formula & symmetry & system & expt. & functional & result \\
\hline
AgSbTe2 & R-3m & - & AgSbTe2 (P4/mmm): volume = 27.91 Å³/atom (293 K, diffraction) & DFT-PBEsol & volume 26.9 Å³/atom \\
TiNbO4 & I-4m2 & - & - & DFT-PBE & net moment 0.11 μB/atom \\
rhombohedral Al5Ta & R-3c & uniaxially strained by +2.25% along [0001], zero transverse strain & - & DFT-r2SCAN & density of states within about 0.4 eV of the Fermi level 0.274 states/eV per atom \\
orthorhombic BiLiO6Ti2 & Pmm2 & under uniaxial strain of -1.2% in the [100] direction & - & SevenNet-0 (machine-learned potential) & energy relative to the unstrained cell 0.551 meV/atom; uniaxial stress, positive in tension -1.067 GPa \\
Si & Pm-3m & - & - & DFT-PBEsol & density of states within about 0.2 eV of the Fermi level 0.424 states/eV per atom; mean Fermi velocity 13.19 10⁵ m/s \\
WMo3S8 & - & sheet, +4.5% uniaxial strain along a shortest lattice vector, other dimensions held & - & DFT-PBE & mean electron mass 0.37 m_e \\
monoclinic GeN4Si2 & Pm & 10 GPa & - & GFN1-xTB (tight binding) & calculated band gap 4.00 eV \\
rhombohedral Al10NbW & R-3 & under uniaxial strain of +2% in the [0001] direction & - & DFT-r2SCAN & mean transverse strain -0.462 % \\
cubic Cs2I6Sn & Fm-3m & under uniaxial strain of -1.5% in the [111] direction & unstrained Cs2I6Sn (Fm-3m): a = 11.534 Å (10 K, time-of-flight neutron powder diffraction) & DFT-PBE & lattice constant a 12.02 Å; density 4.386 g/cm³; mean distance to the nearest neighbour 3.199 Å; shortest distance from I to its first shell of neighbours 2.910 Å; longest distance from I to its first shell of neighbours 2.910 Å; mean transverse strain 0.382 % \\
hexagonal PbPt6Si2 & P-6 & - & - & PET-OMat-S (machine-learned potential) & volume 16.4 Å³/atom \\
BN & P-6m2 & - & BN (cubic (c-BN), F-43m): shear modulus = 405 GPa; BN (hexagonal, P63/mmc): Young's modulus = 85.495 GPa (ceramic, 298 K, hot-pressed, parallel to pressing) & DFT (LDA) & shear modulus (Hill average) 99.80 GPa; Young's modulus (Hill average) 244.1 GPa; elastic constant C11 935.4 GPa; elastic constant C12 227.7 GPa; elastic constant C13 0.55 GPa \\
Re3MoO12 & P4/mmm & - & - & optB88-vdW & density of states within about 0.4 eV of the Fermi level 0.196 states/eV per atom \\